Simulation summary

[DFT-PBEsol] Pd6LaAs (space group P4/mmm, no. 123): volume per atom = 16.4 A^3/atom
[rVV10] C14H16Cl2N2O6 (space group P-1, no. 2), +2.4% (100) biaxial strain: volume per atom = 9.7 A^3/atom [observed: unstrained C14H16Cl2N2O6 (P-1): volume 9.91 Å³/atom (180 K, diffraction)]
[r2SCAN-L] Al2Pd (space group Fm-3m, no. 225), -1% (110) biaxial strain: volume per atom = 17.1 A^3/atom
[r2SCAN+rVV10] Pt2MnSe6 (space group C2/m, no. 12), spin polarization neglected: volume per atom = 21.3 A^3/atom
[r2SCAN+rVV10] Ge2As2Te5 (space group P-3m1), +1.5% uniaxial strain along [0001]: volume per atom = 27.8 A^3/atom
[DFT-r2SCAN] AlCd2AgSe4 (space group P1, no. 1), P1 ordering, 58% unlike pairs: volume per atom = 26.7 A^3/atom
[DFT-PBEsol] CuAuPt4Co2 (space group P4mm, no. 99), -1.5% (110) biaxial strain: volume per atom = 13.6 A^3/atom
[rev-vdW-DF2] TlGaSSe (space group P63mc), +2.4% uniaxial strain along [11-20]: volume per atom = 26.5 A^3/atom
[DFT-r2SCAN] AgGaS2 (space group Amm2): volume per atom = 21.6 A^3/atom [observed: AgGaS2 (I-42d): volume 21.15 Å³/atom (diffraction)]
[DFT-PBEsol] Ag3MnSe4 (space group I-42m, no. 121), magnetic moments reversed on every other (001) plane: volume per atom = 23.7 A^3/atom
[SevenNet-l3i5+D3(BJ) (machine-learned potential)] Sr2SiPtO6 (space group I4/m): volume per atom = 11.3 A^3/atom
[DFT-PBEsol] YIn2Ga2N5 (space group Immm): volume per atom = 11.7 A^3/atom
[AM05] ordered LaNi2Ga0.5Al1.5 (space group P-4m2, no. 115): volume per atom = 17.1 A^3/atom
[DFT-r2SCAN] NiMn2PdPt2Co2 (space group C2/m, no. 12): volume per atom = 13.6 A^3/atom
[PET-OMAD-S (machine-learned potential)] InAuPd4 (space group C2/m, no. 12), -0.8% (001) biaxial strain: volume per atom = 15.5 A^3/atom
[r2SCAN+D3(BJ)] C9H9ClN2O2 (space group P-1, no. 2), +2.4% (001) biaxial strain: volume per atom = 9.8 A^3/atom [observed: unstrained C9H9ClN2O2 (P-1): volume 10.20 Å³/atom (298 K, diffraction)]
[PET-OMat-S (machine-learned potential)] CuSn2Sb3 (space group Cm), +1% biaxial strain in the (001) plane: volume per atom = 33.0 A^3/atom
[EAM (force field)] CoFe3 (space group Immm, no. 71): volume per atom = 11.5 A^3/atom
[rev-vdW-DF2] Cd7SnSe4Te4 (space group Pm, no. 6): volume per atom = 26.1 A^3/atom
[MACE-MPA-0 (machine-learned potential)] GaMnCu2Se4 (space group I-42m, no. 121): volume per atom = 22.7 A^3/atom
[DFT-r2SCAN] CoNi7 (space group Fm-3m): volume per atom = 10.6 A^3/atom
[DFT-r2SCAN] CaFeOTe (space group Cmcm): volume per atom = 20.5 A^3/atom
[DFT-HSE06] Sc2S3 (space group Fddd, no. 70), -1.2% (001) biaxial strain: volume per atom = 20.9 A^3/atom
[DFT-PBEsol] RuTi3 (space group Fm-3m, no. 225): volume per atom = 15.0 A^3/atom